DFT results

When GeO2 (rutile, P42/mnm) is measured, the highest zone-centre phonon is 870 cm⁻¹ (single crystal, B2g, Raman). At the PBEsol level, GeO2 (germanium oxide) (Ama2, #40) (remark: without LO-TO splitting) shows an ω_max(Γ) of 916 cm^-1.

At the HSE06 level, CsCuSe (Cmcm, #63) (+1.2% uniaxial strain along [100]) (remark: without LO-TO splitting) shows an ω_max(Γ) of 325 cm^-1.

According to MACE-MPA-0 (machine-learned potential), Sr2HfS4 (I4/mmm) (remark: without LO-TO splitting) has an ω_max(Γ) of 384 cm^-1.

According to r2SCAN, Cd2RuTa3 (P4/mmm, #123) (remark: doubtful; without LO-TO splitting) has an ω_max(Γ) of 172 cm^-1.

According to rVV10, F6NO2Pt (Cmmm, #65) (at 2 GPa) (remark: without LO-TO splitting) has an ω_max(Γ) of 2316 cm^-1.

Experiment gives Si0.5Ge0.5 (diamond-type random alloy, Fd-3m) a highest zone-centre phonon of 490 cm⁻¹ (film, 300 K, Raman scattering). According to HSE06, ordered Si0.5Ge0.5 (Amm2, #38) (+1.5% shear strain between [100] and [001]) (remark: without LO-TO splitting) has an ω_max(Γ) of 487 cm^-1.

According to r2SCAN, AlAs2B5N4 (P3m1, #156) (remark: without LO-TO splitting) has an ω_max(Γ) of 1083 cm^-1.

According to optPBE-vdW, Ba2CuPt (R3m, #160) (remark: without LO-TO splitting) has an ω_max(Γ) of 150 cm^-1.

At the r2SCAN level, LiTi3 (P4/mmm, #123) (remark: without LO-TO splitting) shows an ω_max(Γ) of 312 cm^-1.

According to PBEsol, TiTa2Mo3 (P4/mmm) (remark: without LO-TO splitting) has an ω_max(Γ) of 273 cm^-1.

According to r2SCAN, Ag4Al (Immm, #71) (at 5 GPa) (remark: without LO-TO splitting) has an ω_max(Γ) of 234 cm^-1.

According to PBEsol, VAu (Pmma) (remark: without LO-TO splitting) has an ω_max(Γ) of 248 cm^-1.